Computed values

Calculations on Zn<sub>4</sub>SeTe<sub>3</sub> (space group P3m1) with SCAN (remark: doubtful: the cell isn't fully relaxed) yield a computed smallest direct gap of 1.038 eV.
With PBEsol0, we obtain for Ga<sub>3</sub>AsSb<sub>2</sub> (space group I-4m2) a computed smallest direct gap of 1.251 eV.
Calculations on Pb3ZrTi2O9 (space group Cm) with r2SCAN yield a computed smallest direct gap of 2.928 eV.
With HSE06, we obtain for Cu<sub>2</sub>InAlS<sub>4</sub> (space group P-3m1) a computed smallest direct gap of 2.355 eV.
With TPSS, we obtain for BiTaO<sub>4</sub> (space group Cmmm) a computed smallest direct gap of 1.900 eV. In experiments on BiTaO4 (P-1), the band gap is 2.77 eV (powder, UV-visible diffuse reflectance).
Calculations on KLaTiO4 (space group P4/nmm) (-1.6% biaxial strain in the (001) plane) with HSE06 yield a computed smallest direct gap of 4.262 eV. Measurements on unstrained KLaTiO4 (P4/nmm) find a band gap of 4.09 eV (powder).
Calculations on cubic BaZrO<sub>3</sub> (space group Pm-3m) (Pm-3m starting model) with PBEsol yield a computed smallest direct gap of 3.328 eV. In experiments on it, the smallest direct gap is 5.3 eV (cubic perovskite, Gamma-Gamma).
With LDA, we obtain for Ga2AlPAs2 (space group P3m1) a computed smallest direct gap of 1.051 eV.
Calculations on KLi2AuO2 (space group I4mm) with HSE06@PBE yield a computed smallest direct gap of 4.515 eV.
With HSE06@PBE, we obtain for B2 RbCl ([110] axis strained by +3.6%, remaining dimensions unchanged) a computed smallest direct gap of 6.303 eV. As measured, unstrained RbCl (Fm-3m) has a band gap of 8.3 eV.
With HSE06@PBE, we obtain for ZnCdSn<sub>2</sub>O<sub>6</sub> (space group R3) (at 10 gigapascals) a computed smallest direct gap of 3.316 eV.
Calculations on zinc-blende CdTe with HSE06@PBE yield a computed smallest direct gap of 1.260 eV. When it is measured, the band gap is 1.5 eV (zinc blende).